Calculated properties

With GGA-PBEsol, we obtain for silver thioaluminate (AgAlS₂) (P3m1) (-0.75% uniaxial strain along [0001]) a volume per atom of 17.8 Å³/atom. Experiment gives unstrained AgAlS2 (P3m1) a volume of 18.14 Å³/atom (diffraction).